Simulation summary

We ran WC on ordered SnSe₀.₅Te₀.₅ in No. 141 and found that its theoretical electronic band gap is 0.00 eV.
We ran DFT-LDA on Ag₂CuSnTe₄ in No. 121 and found that its theoretical electronic band gap is 0.00 eV.
We ran TM on ScSnSbTe₄ in No. 8 and found that its theoretical electronic band gap is 0.47 eV.
We ran N12 on SrPdNiZn in R3m and found that its theoretical electronic band gap is 0.00 eV.
When TiV₂MoSi₂ in No. 6 is calculated with r2SCAN+SOC, the theoretical electronic band gap is 0.00 eV.
When the (101̄0) surface of Ca₂Mg₆Y in No. 191 (7.9 Å thick) is calculated with optPBE-vdW, the theoretical electronic band gap is 0.00 eV.
We ran HSEsol on Rb₂TeBr₆ in No. 87 and found that its theoretical electronic band gap is 2.79 eV. As measured, Rb2TeBr6 (Fm-3m) has an optical gap of 2.19 eV (optical).
We ran HSE on a (112̄0)-oriented slab of TaWC₂ (~7 Å thick, outermost Ta replaced by Mo) and found that its theoretical electronic band gap is 0.00 eV.
When the (100) surface of TiTaMo₄ in No. 65 (6.7 Å thick) is calculated with r²SCAN, the theoretical electronic band gap is 0.00 eV.
We ran HISS on the (100) surface of MgZn₂WN₄ in No. 121 (4.7 Å thick) and found that its theoretical electronic band gap is 1.59 eV.
We ran HSE on the (001) surface of Zr4Ag in I4/mmm (10.6 Å film) and found that its theoretical electronic band gap is 0.00 eV.
When PtPd₅Ag₄ in No. 123 is calculated with HSE, the theoretical electronic band gap is 0.00 eV.
When a 2D slab of ZrSe₂ in No. 187 (5 monolayers) is calculated with HSE03, the theoretical electronic band gap is 0.40 eV. Experimentally, ZrSe2 (P-3m1) has a band gap of 1.1 eV (film, doped, 1 layer, 300 K, ARPES).
When RbNaCdTe₂ in No. 66 is calculated with r²SCAN, the theoretical electronic band gap is 2.03 eV.
We ran HSE on La₂Pt₃PdSn₂ in No. 156 and found that its theoretical electronic band gap is 0.00 eV.
When the (001) surface of Pd₆Au₅Ag in No. 10 (20.6 Å thick) is calculated with HSE, the theoretical electronic band gap is 0.00 eV.
We ran HSE on the (101) surface of ScV₂Ga₄ in No. 139 (16.0 Å thick) and found that its theoretical electronic band gap is 0.00 eV.
When the (001) surface of GeSi3 in Pmmn (16.4 Å film, hydrogen-capped) is calculated with EV93, the theoretical electronic band gap is 1.21 eV.
When the (100) surface of HfRhAl in No. 62 (12.6 Å thick) is calculated with HSE, the theoretical electronic band gap is 0.00 eV.
When the (112̄0) surface of MgZn₂O₃ in No. 164 (6.0 Å thick) is calculated with HSE, the theoretical electronic band gap is 2.23 eV. When MgZn2O3 (alloy, P63mc) is measured, the band gap is 3.99 eV (film, optical transmission).
When GeTe in P21 is calculated with mBEEF, the theoretical electronic band gap is 0.00 eV. In experiments on GeTe (distorted rock salt, R3m), the band gap is 0.6 eV.
We ran optB88-vdW on the (11-20) surface of HfTi2MoN4 in P-3m1 (7.3 Å film) and found that its theoretical electronic band gap is 0.00 eV.
When the (110) surface of Cs₂RbScF₆ in No. 225 (9.9 Å thick) is calculated with HISS+SOC, the theoretical electronic band gap is 8.07 eV.
We ran HISS on the (10-10) surface of LiCrSe2 in P-3m1 (9.5 Å film) and found that its theoretical electronic band gap is 1.34 eV.
When the (110) surface of AgCu4 in I4/mmm (3.8 Å film) is calculated with HSE, the theoretical electronic band gap is 0.00 eV.
We ran HSE on the (100) surface of Ta₄Rh₅ in No. 139 (8.4 Å thick) and found that its theoretical electronic band gap is 0.00 eV.
We ran HSE on the (10-10) surface of Y3Cu2In3 in P-62m (12.9 Å film) and found that its theoretical electronic band gap is 0.00 eV.
When the (112̄0) surface of BaPtZnIn in No. 160 (4.5 Å thick) is calculated with r²SCAN, the theoretical electronic band gap is 0.00 eV.
When the (112̄0) surface of Zr₂TiN in No. 194 (7.9 Å thick) is calculated with HSE, the theoretical electronic band gap is 0.00 eV.
When the (101̄0) surface of Pd₂Ag₇ in No. 162 (4.3 Å thick) is calculated with HSE, the theoretical electronic band gap is 0.00 eV.
When CuInGaTe₄ in No. 16 is calculated with GGA-PBEsol, the theoretical electronic band gap is 0.00 eV.
When BaCa₂PSb in No. 99 is calculated with WC, the theoretical electronic band gap is 1.55 eV.